With PBEsol+DMFT, we obtain for IrRh2Pt [I-4m2] a largest local d moment surviving at long times in the paramagnet of 0.135 μ_B, a largest instantaneous d-shell magnetic moment of 1.298 μ_B and a mass enhancement factor of 1.123. With SevenNet-l3i5 (machine-learned potential), we obtain for HgZn3SeTe3 [#25] (under +3.38% shear between [100] and [010]) (remark: without LO-TO splitting) a highest-frequency Γ mode without LO–TO splitting of 183 cm⁻¹. Calculations on Cu2ZrS3 [#12] with HSE06 yield a volume of 19.2 A^3/atom. With PET-OMAD-S (machine-learned potential), we obtain for Y2AuCuGe2 [#156] (remark: without LO-TO splitting) a highest-frequency Γ mode without LO–TO splitting of 218 cm⁻¹. Calculations on AgAlSiS4 [#82] (biaxially strained by +1% in the (001) plane, cell otherwise fixed) with N12 yield a minimum optical phonon frequency ω_min at the Γ point (imaginary modes negative) of 69.44 cm⁻¹, a mean electronic dielectric constant ε_∞ of 4.947, an isotropically averaged refractive index n(λ → ∞) of 2.224 and a refractive index difference n_e − n_o of -0.011. With r²SCAN, we obtain for In4GeP2S [#121] a formation enthalpy of -0.36 eV/atom. Calculations on MgSnP2O8 [C2/m] with MGGAC yield a CBM effective mass of 0.56 mₑ. Calculations on Ni2Ga2Si [#164] with PET-OMat-S (machine-learned potential) (remark: without LO-TO splitting) yield a highest-frequency Γ mode without LO–TO splitting of 314 cm⁻¹. Calculations on BaPdO3 [#186] (ε_[11-20] = +1.2%, uniaxial) with PBEsol yield a minimum optical phonon frequency ω_min at the Γ point (imaginary modes negative) of 80.97 cm⁻¹, a mean electronic dielectric constant ε_∞ of 5.673 and an isotropically averaged refractive index n(λ → ∞) of 2.382. With SevenNet-l3i5 (machine-learned potential), we obtain for Ti3WCN3 [P4/mmm] a volume of 9.9 A^3/atom. With PET-OMAD-S (machine-learned potential), we obtain for LiScSe2 [#166] (remark: without LO-TO splitting) a highest-frequency Γ mode without LO–TO splitting of 317 cm⁻¹. Calculations on wolframite-type InVO4 [P2/c] with r²SCAN yield a lattice parameter along the a axis of 4.738 Å, a b of 5.631 Å, a c lattice constant of 4.942 Å, a ρ_calc of 5.792 g/cm^3, a mean nearest-neighbour (NN) spacing of 1.832 Å and a conventional-cell β of 92.15 deg. In experiments on InVO4 (phase not stated), the density is 4.61 g/cm³ (crystalline phase). With PBEsol, we obtain for BaMgCu2P2 [#164] a minimum optical phonon frequency ω_min at the Γ point (imaginary modes negative) of 77.70 cm⁻¹. With HSE06, we obtain for Sn2TiS5Se [Cm] a calculated band gap of 0.96 eV. Calculations on theta-Al2O3 [#12] (ε_[010] = -1%, uniaxial) with HSE06 yield a calculated band gap of 6.62 eV. Experimentally, unstrained Al2O3 (θ, C2/m) has a band gap of 7.4 eV. Calculations on TaNbCo4Al6 [#139] (+1% biaxial strain parallel to (100)) with PET-OMAD-S (machine-learned potential) yield a minimum optical phonon frequency ω_min at the Γ point (imaginary modes negative) of 113.5 cm⁻¹. With HSE06, we obtain for rock salt InSe (biaxially strained by +2.25% in the (001) plane, cell otherwise fixed) a calculated band gap of 0.00 eV. As measured, unstrained InSe (R3m) has a band gap of 1.35 eV (at an unstated temperature, from exciton peaks in transmission). Calculations on Ba2AuO2F [#166] (lattice fixed to that of Ba2AgO2F) with HSE06 yield a calculated smallest valence-to-conduction band gap at the same k-point of 3.773 eV. Calculations on Li2MnSnSe4 [#82] (biaxially strained by +3% in the (001) plane, cell otherwise fixed) with PBEsol+DMFT yield a largest local d moment surviving at long times in the paramagnet of 4.822 μ_B and a largest instantaneous d-shell magnetic moment of 4.840 μ_B. Calculations on CsGeSb [#156] with MACE-MPA-0 (machine-learned potential) yield a B_0 of 32 GPa. With HSE06, we obtain for In3AlP3As [R3m] a calculated smallest valence-to-conduction band gap at the same k-point of 1.332 eV. With LAK, we obtain for Ti5Pt3 [P-4m2] a density of electronic states g(E) within roughly 0.2 eV on either side of the Fermi level of 0.681 states/eV per atom. Calculations on Cu7AgO4 [#12] with HSEsol (remark: doubtful: the cell and its end members may not have kept one structure) yield a mixing enthalpy with respect to Cmcm Cu2O and Cmcm Ag2O of 2.558 meV/atom. With SOGGA, we obtain for CaMgZn2Al [I-4m2] (-0.75% biaxial strain in the (001) plane) a density of electronic states g(E) within roughly 0.2 eV on either side of the Fermi level of 0.495 states/eV per atom, a strain energy E_s of 0.902 meV/atom and a mean in-plane stress (negative in compression) of -0.604 GPa.